Calculated properties

With DFT (r2SCAN), we obtain for HfSnGe2O8 (space group Cm, #8) (remark: doubtful) a hole effective mass mh* harmonically averaged over directions of 5.323 m₀. With DFT (PBEsol), we obtain for GaAl2N3 (space group P3m1, #156) (+2% [0001] uniaxial strain) a lowest zone-center optical phonon frequency (negative if imaginary) of 144.0 cm^-1, an average ε∞ of 5.032, a static refractive index n(0) averaged over directions of 2.243 and a double refraction (ne − no) of 0.021. As measured, GaAl2N3 (alloy, P63mc) has a refractive index of 2.174 (film, in the basal plane, prism coupling at 632.8 nm). Calculations on Ni6Si2Ge (space group P-6, #174) (pressure: 15 GPa) with DFT (r2SCAN) yield a N(E) within ~0.2 eV of EF of 0.342 states/eV per atom. Calculations on NiRu (space group P4/mmm) (on the lattice of NiFe) with DFT (PBEsol) yield a N(E) within ~0.2 eV of EF of 1.154 states/eV per atom, a mean Fermi velocity ⟨vF⟩ of 4.221 10⁵ m/s, a Hill shear modulus of 185.8 GPa, a Young's modulus E in the Hill approximation of 490.3 GPa, a c11 of 685.2 GPa and a c12 of 327.8 GPa. With DFT (PBE), we obtain for a two-dimensional (2D) nanosheet of WReS3Se (remark: doubtful) a work function φ of 4.04 eV. Calculations on GeC3 (space group Pmm2, #25) with GFN1-xTB (tight binding) (remark: doubtful: it relaxed to a cell whose proportions differ from the given one's by over 8%) yield a V/N of 13.0 A^3/atom. With DFT (r2SCAN), we obtain for rock-salt lithium iodide a V/N of 26.9 A^3/atom. Experiment gives it a volume of 27.00 Å³/atom (diffraction). With DFT (PBEsol), we obtain for KGdCo2O6 (space group P4/mmm, #123) a V/N of 10.5 A^3/atom. Calculations on ordered AlP0.25As0.75 (space group Amm2, #38) with GW (G0W0 from PBEsol) yield a theoretical bandgap of 1.90 eV. With DFT (PBEsol), we obtain for Mn2PtNi (space group Pmmm) (+1.5% biaxial strain in the (001) plane) (remark: doubtful) a N(E) within ~0.2 eV of EF of 1.324 states/eV per atom and a mean Fermi velocity ⟨vF⟩ of 2.151 10⁵ m/s. With DFT (PBEsol), we obtain for SiO2 (space group Ama2) (+1% biaxial strain in the (100) plane) a largest Si–ligand distance in the first coordination shell of 1.621 Å and an out-of-plane strain ε⊥ for the (100) orientation of -0.099 %. With DFT (PBE), we obtain for CsBa2AsBr2 (space group P-6m2, #187) a Hill shear modulus of 9.96 GPa, a Young's modulus E in the Hill approximation of 25.55 GPa, a c11 of 33.73 GPa, a c12 of 15.66 GPa and a c13 of 9.91 GPa. With PBE+D3(BJ), we obtain for ordered Ga0.5Al0.5Se0.5S0.5 (space group P3m1, #156) a V/N of 22.9 A^3/atom. Calculations on MoOSe (space group P4/nmm, #129) with HSEsol yield a theoretical bandgap of 0.00 eV. With DFT (PBE), we obtain for thallium bismuth sulfide (TlBiS2) (space group R-3m, #166) a V/N of 27.8 A^3/atom. Experiment gives it a volume of 26.59 Å³/atom (295 K, diffraction). With DFT (PBEsol), we obtain for Hf2TaNi2Si3 (space group Cm, #8) ((001) in-plane biaxial strain of -2.4%) a V/N of 14.0 A^3/atom. With optB86b-vdW, we obtain for NbTaC2 (space group P4/mmm) (remark: without LO-TO splitting) a highest optical phonon frequency at Γ of 604 cm^-1. Calculations on GeZr3O8 (space group Amm2, #38) with MACE-MPA-0 (machine-learned potential) (remark: without LO-TO splitting) yield a highest optical phonon frequency at Γ of 742 cm^-1. Calculations on Al3FeCo2Ni2 (space group I4mm, #107) (-0.8% [100] uniaxial strain) with DFT (PBEsol) yield a net spin moment of 0.62 μB per atom. Calculations on corundum-type indium oxide with PBE0@PBE yield a theoretical bandgap of 3.43 eV. As measured, In2O3 (R-3c) has an optical gap of 3.7 eV (corundum (α)). With GFN1-xTB (tight binding), we obtain for InAl2P3 (space group Imm2, #44) a Hill shear modulus of 32.08 GPa and a Young's modulus E in the Hill approximation of 83.37 GPa. With DFT (PBE), we obtain for Fe6Sn4C (space group P63/mmc, #194) a V/N of 14.9 A^3/atom. With DFT (PBE), we obtain for HfVO4 (space group I41md, #109) (remark: doubtful) a maximum spin magnetic moment on a single atom of 0.813 Bohr magnetons. Calculations on LaSiGeTaO8 (space group I-4m2) with SevenNet-0 (machine-learned potential) yield a lowest zone-center optical phonon frequency (negative if imaginary) of 89.97 cm^-1. With DFT (PBE), we obtain for La2VMoN4 (space group P-6m2) (+1% biaxial strain in the (0001) plane) a N(E) within ~0.2 eV of EF of 0.425 states/eV per atom, a strain energy per atom of 1.868 meV per atom and a mean in-plane stress (negative in compression) of 2.232 GPa. With DFT (LDA), we obtain for Sr2TiSnO6 (space group P4/mmm, #123) (pressure: 8 GPa) a change in cell volume of -3.854 %. Calculations on ordered Zr0.75Hf0.25O2 (space group Pmm2, #25) (+1% [001] uniaxial strain) with PET-MAD-S 1.6 (machine-learned potential) yield a V/N of 11.3 A^3/atom. Calculations on PbSnBr4 (space group P4/nmm) with HSE06@PBE yield a theoretical bandgap of 2.01 eV. Calculations on SbMoN (space group P4/nmm) with DFT (PBEsol) (remark: doubtful) yield a ρ0λ along c of 169.2 10⁻¹⁶ Ω m². With DFT (PBEsol), we obtain for SnPbGa2P2As2 (space group Cm, #8) a heat of formation of -0.04 eV atom⁻¹. With DFT (PBE), we obtain for GaAl2 (space group I4/mmm) (at 2.5 GPa) a theoretical bandgap of 0.00 eV. Calculations on ordered Sn0.3Si0.7 (space group R3m, #160) with DFT (PBEsol) yield a unit-cell edge length a of 4.077 Å, a c-axis lattice parameter of 50.03 Å, a crystal density of 3.824 g/cc, an average nearest-neighbor distance ⟨dNN⟩ of 2.414 Å, a distance from silicon to the closest atom in its first coordination shell of 2.330 Å and a largest Si–ligand distance in the first coordination shell of 2.597 Å.